Computed values

formula  symmetry  case  functional  remark  result  experiment
ScAl3N4  P-43m  -  GGA-PBE  -  lowest optical phonon at the zone centre (negative if imaginary) 268.3 cm⁻¹; mean electronic relative permittivity 5.380  -
HfN4Nb2Ta  C2/m, no. 12  -  GGA-PBE  -  density of states within about 0.2 eV of the Fermi level 0.314 states/eV per atom  -
cubic strontium nickel tungstate  -  -  HSEsol  -  calculated band gap 3.73 eV  Sr2NiWO6 (I4/m): band gap 3.17 eV (powder, diffuse reflectance)
Be15V6Ni8  Fm-3m  -  GGA-PBE  -  net magnetic moment 0.00 μB per atom  -
ordered Ge0.5Si0.5O2  Cmmm, no. 65  (100) biaxial strain, ε = -0.5%  GW (G0W0@PBEsol)  -  calculated smallest direct gap 5.251 eV  -
Fe  Im-3m  -1.6% biaxial strain in the (001) plane  WC  -  net magnetic moment 2.00 μB per atom  unstrained Fe (Im-3m): saturation moment per atom 2.22 μB (bulk)
LiSrTiH6  F-43m  -1% uniaxial strain along [111]  HSE06  -  net magnetic moment 0.11 μB per atom  -
AgNbS3  R3, no. 146  R3 configuration, 50% heteroatomic pairs  r²SCAN  -  volume 20.7 Å³ per atom  -
B2 titanium nickelide  -  -  LDA  -  volume 12.7 Å³ per atom  TiNi (P21/m): volume 13.64 Å³/atom (diffraction)
TaWSe2Te2  P-6m2  -  GGA-PBE  -  density of states within about 0.2 eV of the Fermi level 0.828 states/eV per atom  -
cubic CsCdCl3  Pm-3m  +3% biaxial strain in the (001) plane, other dimensions held  GGA-PBEsol  without LO-TO splitting  highest zone-center phonon frequency 225 cm⁻¹  -
Au2Li  P-3m1, no. 164  (0001) biaxial strain, ε = +3.6%  GGA-PBEsol  -  volume 16.5 Å³ per atom  -